Simulation summary

rev-vdW-DF2 run on rhombohedral GeSb2Te4 [R3m, #160], two-dimensional structure, 1 layer (remark: doubtful) finished: ionization energy = 5.32 eV
r²SCAN run on tetragonal ordered CdS0.5Se0.5(1 1 0) surface [P4/mmm, #123], 11.0 Å film finished: computed smallest direct gap = 1.330 eV
HSE run on GaAl2As2Sb [P3m1] finished: computed band gap = 0.69 eV
r²SCAN run on TaVWN3 [P-6], Nb substituting for Ta, 16.7% Nb finished: lattice constant a = 5.100 Å, lattice constant c = 2.813 Å, mean distance from the doped site to its 6 nearest neighbours = 2.146 Å, change in volume per atom = 0.013 %
rev-vdW-DF2 run on trigonal Pt6Se5STe6 [P31m, #157] (remark: doubtful: it includes the strain energy of another functional's geometry) finished: formation energy = -0.30 eV/atom
PET-OMat-S (machine-learned potential) run on wurtzite MgO [P63mc, #186] finished: volume = 12.2 Å³/atom; vs lab value: MgO (Fm-3m): volume 9.33 Å³/atom (298 K, diffraction)
GGA-PBE run on GeSb2Se2Te2 [R3m], sheet, 1 layer (remark: doubtful: it includes the strain energy of another functional's geometry) finished: formation energy = -0.16 eV/atom
GGA-PBE run on tetragonal Sr2ZrTiO6(1 0 0) surface [I4/m, #87], 11.4 Å film finished: electron affinity = 3.08 eV
rSCAN run on tetragonal LaNi2As2 [P4/nmm, #129] finished: density of states within about 0.4 eV of the Fermi level = 0.461 states/eV per atom
PBE0@PBE run on tetragonal MgWO4(1 1 0) surface [I41/amd, #141], 7.1 Å film finished: computed band gap = 6.28 eV; vs lab value: bulk MgWO4 (wolframite, monoclinic, P2/c): band gap 4.06 eV
PET-OMat-S (machine-learned potential) run on Sc2BC2 [I4/mmm], (110) surface, 9.4 Å film finished: surface energy = 1.12 J/m2
DFT-LDA run on quartz (SiO2) [P3121, #152], (0001) slab, 5.5 Å film finished: computed smallest direct gap = 3.555 eV; vs lab value: bulk SiO2 (P42/mnm): optical gap 8.75 eV (single crystal, 290 K, optical absorption threshold)
DFT-LDA run on cubic CaF2 [Fm-3m, #225], neutral vacant fluorine site (Va_F), 48-atom cell, F-rich (remark: doubtful) finished: formation energy = 7.27 eV
HSE06@PBE run on theta-Al2O3(1 0 0) surface, 17.4 Å film finished: ionization energy = 8.21 eV
GGA-PBEsol run on NiB [Cmcm], (001) surface, 7.4 Å film finished: density of states within about 0.2 eV of the Fermi level = 0.331 states/eV per atom
PET-OMat-S (machine-learned potential) run on CuPt-ordered Ga0.5Al0.5As [R3m, #160], neutral vacant arsenic site (Va_As) (next to 1 Al and 3 Ga), 28-atom cell, from the pure elements finished: formation energy = 3.18 eV